Calculated properties

According to optB88-vdW, ZrTa2C (P63/mmc, #194) has an electronic density of states near the Fermi level (within about 0.2 eV) of 1.005 states/eV per atom. According to DFT (r2SCAN), MnCo2Al4 (R-3m, #166) (remark: not the ground state) has an electronic density of states near the Fermi level (within about 0.2 eV) of 0.365 states/eV per atom, a spin polarization near the Fermi level of -28.65 % and a highest spin moment of any atom of 3.272 μ_B. According to DFT (LDA), Ag2SbAlTe4 (I-4, #82) has a hole effective mass mh* harmonically averaged over directions of 0.391 mₑ. At the DFT-PBEsol level, C54-titanium disilicide shows an electronic density of states near the Fermi level (within about 0.2 eV) of 0.369 states/eV per atom, a polarization-averaged intraband plasma energy of 5.155 eV and a (ρλ)_avg over directions of 12.03 10⁻¹⁶ Ω m². When it is measured, the plasma energy is 4.2 eV (Drude fit to optical constants).